crystal, symmetry, system, lab value, functional, remark, result
β-bismuth monoiodide, -, -, highest zone-centre phonon = 115 cm⁻¹ (polarised Raman at room temperature), r2SCAN+rVV10, without LO-TO splitting, highest Γ-point phonon frequency 132 cm-1
HgCdS2, P-4m2, -, -, r2SCAN+rVV10, -, nearest-neighbour bond length d(Cd–S) 2.53 Å; nearest-neighbour bond length d(Hg–S) 2.55 Å
La3AgSnSe7, P63, -, -, r2SCAN+rVV10, without LO-TO splitting, highest Γ-point phonon frequency 264 cm-1
monoclinic Sr2SiTe2S2, #11, -, -, r2SCAN+rVV10, -, "Sr rms displacement from equilibrium along a, ⟨u_a²⟩^(1/2), at 298 K 0.124 Å; b-axis RMS displacement of Sr at 298 K 0.125 Å; u_rms,∥c(Sr, 298 K) 0.103 Å; Si rms displacement from equilibrium along a, ⟨u_a²⟩^(1/2), at 298 K 0.099 Å; b-axis RMS displacement of Si at 298 K 0.098 Å; u_rms,∥c(Si, 298 K) 0.100 Å"
monoclinic Sn2P2Se6 (tin selenohypodiphosphate), #14, -, -, r2SCAN+rVV10 and r2SCAN, -, frequency of the most intense IR-active phonon 421 cm-1; intensity of the strongest IR band 456 km/mol; IR intensity summed over all modes 2896 km/mol; highest polar LO phonon frequency 459 cm-1
orthorhombic PdSnS, #29, -, -, r²SCAN, -, average high-frequency dielectric constant ε_∞ 23.38
triclinic CaSn2F6, #2, positive charge carriers (holes), -, HSE06 + SOC, -, (S²σ/τ)_max at T = 300 K 11 ×10¹⁰ W/(m K² s); (S²σ/τ)_max at T = 600 K 17 ×10¹⁰ W/(m K² s); (S²σ/τ)_max at T = 900 K 19 ×10¹⁰ W/(m K² s)
cubic Fe2Pt2O7, #227, at a temperature of 300 K, -, r2SCAN+U, -, phonon thermal conductivity (κ_ph) 6.2 W m-1 K-1; k_L (no isotope scattering) 6.2 W m-1 K-1; lattice contribution to the thermal conductivity with 100 nm grains 3.7 W m-1 K-1; lattice thermal diffusivity 2.1 mm²/s; isochoric volumetric heat capacity 2.93 MJ/(m³ K); heat-capacity-weighted anharmonic linewidth (% of frequency) 3.7
monoclinic Ni3Mo2O8(TeO3), #12, -, -, r2SCAN+U, -, mean vibrational wavenumber of the Ni sublattice 221 cm-1; mean vibrational wavenumber of the Mo sublattice 289 cm-1; mean vibrational wavenumber of the Te sublattice 187 cm-1; mean vibrational wavenumber of the O sublattice 454 cm-1
monoclinic AsTeSe3, #11, -, -, r2SCAN+rVV10, -, mean atomic volume 26 Å3/atom
orthorhombic ZnInGaO4 (indium gallium zinc oxide), #63, at a temperature of 600 K, -, r²SCAN, -, phonon thermal conductivity (κ_ph) 8.6 W m-1 K-1; k_L (no isotope scattering) 8.6 W m-1 K-1; lattice contribution to the thermal conductivity with 100 nm grains 6.0 W m-1 K-1; lattice thermal diffusivity 2.6 mm²/s; isochoric volumetric heat capacity 3.24 MJ/(m³ K); heat-capacity-weighted anharmonic linewidth (% of frequency) 3.8
CaCO3-IIIb, P-1, -, -, r²SCAN, -, vibrational contribution to the free energy at 50 K 101 meV per atom; vibrational contribution to the free energy at 100 K 100 meV per atom; vibrational contribution to the free energy at 200 K 91 meV per atom; vibrational contribution to the free energy at 298 K 76 meV per atom; vibrational contribution to the free energy at 600 K -1 meV per atom; vibrational contribution to the free energy at 1000 K -152 meV per atom
orthorhombic BaTm2S4, #62, -, -, r2SCAN+rVV10, -, nearest-neighbour bond length d(Tm–S) 2.65 Å; nearest-neighbour bond length d(Ba–S) 3.16 Å
DySCl, P21/c, -, -, r²SCAN, -, ΔH_f -2.5 eV atom⁻¹
TiFeCoGa, F-43m, electrons, -, HSE06 + SOC, -, (S²σ/τ)_max at T = 300 K 37 ×10¹⁰ W/(m K² s); (S²σ/τ)_max at T = 600 K 79 ×10¹⁰ W/(m K² s); (S²σ/τ)_max at T = 900 K 100 ×10¹⁰ W/(m K² s)
orthorhombic Mg2AsN3, #36, -, -, r²SCAN, signs depend on the cell's orientation, Pockels tensor component r33 1.56 pm/V; Pockels tensor component r51 0.13 pm/V; Pockels tensor component r42 0.13 pm/V; Pockels tensor component r13 0.12 pm/V; Pockels tensor component r23 0.00 pm/V
tetragonal Mg2Rh5BeB2, #127, positive charge carriers (holes), -, r2SCAN + SOC, "The undoped crystal's own electrons and holes change the coefficient by 10 μV/K or more up to 10²¹ per cm³ at 300 K, up to 10²¹ at 600 K and up to 10²¹ at 900 K, and the second set's often at heavier doping and lower temperature too. Those values hang on the overlap, and on giving electrons and holes the same relaxation time. r2SCAN can close a real gap", thermoelectric power at 600 K and a carrier density of 1e+18 cm⁻³ 4 μV/K; thermoelectric power at 600 K and a carrier density of 1e+19 cm⁻³ 4 μV/K; thermoelectric power at 600 K and a carrier density of 1e+20 cm⁻³ 4 μV/K; thermoelectric power at 600 K and a carrier density of 1e+21 cm⁻³ 3 μV/K
orthorhombic BiMg2O2(PO4), #62, -, -, r²SCAN, without LO-TO splitting, highest Γ-point phonon frequency 1148 cm-1
monoclinic FeC6O4Cl2·3H2O, #15, -, -, r2SCAN+U+rVV10, without LO-TO splitting, highest Γ-point phonon frequency 3662 cm-1
monoclinic Mn2Hf3S8, #12, at a temperature of 300 K, -, r²SCAN, -, κ_ph ∥ a 2.6 W m-1 K-1; lattice thermal conductivity along [010] 3.6 W m-1 K-1; lattice part of the thermal conductivity along c 4.2 W m-1 K-1
rhombohedral SrCa6O(PO4)4, #166, -, -, r²SCAN, -, nearest-neighbour bond length d(P–O) 1.53 Å; nearest-neighbour bond length d(Ca–O) 2.36 Å; nearest-neighbour bond length d(Sr–O) 2.78 Å
orthorhombic Ag5PS4Cl2, #38, -, -, r²SCAN, -, calculated direct gap E_g^dir 2.13 eV
anti-K2NiF4-type Ba4As2O, -, conduction-band electrons, -, HSE06 + SOC, -, thermoelectric power at 900 K and a carrier density of 1e+18 cm⁻³ -495 μV/K; thermoelectric power at 900 K and a carrier density of 1e+19 cm⁻³ -301 μV/K; thermoelectric power at 900 K and a carrier density of 1e+20 cm⁻³ -130 μV/K
Ca2MnGeO6, P21/c, -, -, r2SCAN+U, -, rms atomic displacement of calcium per Cartesian direction at 298 K 0.075 Å; rms atomic displacement of manganese per Cartesian direction at 298 K 0.051 Å; rms atomic displacement of germanium per Cartesian direction at 298 K 0.052 Å; rms atomic displacement of oxygen per Cartesian direction at 298 K 0.074 Å